[PBEsol] Zn6S5Se (space group P3m1, no. 156): lattice constant a = 3.819 Å, lattice constant c = 18.75 Å, density = 4.426 g/cm³, mean distance to the nearest neighbour = 2.327 Å, shortest distance from S to its first shell of neighbours = 2.309 Å, longest distance from S to its first shell of neighbours = 2.333 Å
[PET-MAD-S 1.6 (machine-learned potential)] In4PAs2Sb (space group Pm, no. 6): elastic Debye temperature = 229.7 K
[PBE] SnSi3 (space group P-4m2), -1% biaxial strain in the (110) plane: energy relative to the unstrained cell = 2.019 meV/atom, mean in-plane stress, positive in tension = -1.308 GPa
[SevenNet-l3i5 (machine-learned potential)] BiRuO3 (space group R3c, no. 161): shear modulus (Hill average) = 39.67 GPa, Young's modulus (Hill average) = 108.6 GPa, elastic constant C11 = 235.4 GPa, elastic constant C12 = 165.5 GPa, elastic constant C13 = 112.9 GPa, elastic constant C33 = 124.9 GPa
[PET-OMat-S (machine-learned potential)] NaZnAs (space group P4/nmm, no. 129): volume = 21 Å³ per atom
[PBE] RuCoNi2Si8 (space group R-3m), +2.4% biaxial strain in the (11-20) plane: density of states within about 0.4 eV of the Fermi level = 0.299 states/eV per atom, energy relative to the unstrained cell = 10.45 meV/atom, mean in-plane stress, positive in tension = 4.830 GPa
[GW (G0W0 from PBEsol)] Hf2ZrTiO8 (space group C222, no. 21), +3.6% biaxial strain in the (001) plane: computed band gap = 4.9 eV
[HSE06] CsCuO (space group Cmcm, no. 63): computed smallest direct gap = 2.374 eV
[PBE] Lu2YN3 (space group Immm): bulk modulus = 165 GPa
[optB88-vdW] Zn6SSe3Te2 (space group P3m1), at 1.5 GPa: mean electron effective mass = 0.10 electron masses
[PBE] SrSnTi2Se6 (space group P4/mmm, no. 123), at 6 GPa: lattice constant a = 4.874 Å, lattice constant c = 9.748 Å, density = 5.563 g/cm³, mean distance to the nearest neighbour = 2.634 Å, shortest distance from Sr to its first shell of neighbours = 3.447 Å, longest distance from Sr to its first shell of neighbours = 3.492 Å
[HSE06] Bi2SeTe2, sheet: computed band gap = 1.5 eV
[PBEsol] cubic BaTiO3, started as Pm-3m: volume = 13 Å³ per atom [experiment: volume 12.86 Å³/atom (diffraction)]
[SevenNet-0 (machine-learned potential)] In2GaAlSe6 (space group P-6m2, no. 187): formation energy = -0.5 eV per atom
[PBEsol] GeSb2SeTe3, sheet, -2.4% biaxial strain in its plane (remark: doubtful): mean electron effective mass = 0.23 electron masses
[HSE06] Na6O2BrI (space group P4/mmm, no. 123): computed band gap = 3.2 eV
[HSE06@PBE] PbZrO3 (space group P4mm, no. 99): computed smallest direct gap = 3.735 eV
[PBE] ordered Ge2.5Si0.5N4 (space group I-4, no. 82), -1.5% biaxial strain in the (100) plane: computed band gap = 2.4 eV
[r2SCAN] ScZrTaV (space group Pmm2, no. 25), +1.5% biaxial strain in the (001) plane: density of states within about 0.2 eV of the Fermi level = 1.028 states/eV per atom, mean Fermi velocity = 3.193 10⁵ m/s
[HSE06] RbLiTaNbO6 (space group R3m, no. 160): computed band gap = 4.0 eV
[PBE] NaFe2O3 (space group P-3m1, no. 164), +0.75% uniaxial strain along [1-100] (remark: not the ground state): volume = 11 Å³ per atom [experiment: unstrained NaFe2O3 (P-3m1): volume 10.42 Å³/atom (diffraction)]
[HSE06@PBE] ordered Hf0.5Zr0.5O2 (space group Pmmn, no. 59): computed band gap = 6.3 eV
[PBEsol] CrTaNbC3 (space group Amm2, no. 38), spins ferromagnetic: net magnetic moment = 0.3 μB per atom
[rVV10] Ga2AlBN4 (space group Pmm2, no. 25): mean electron effective mass = 0.28 electron masses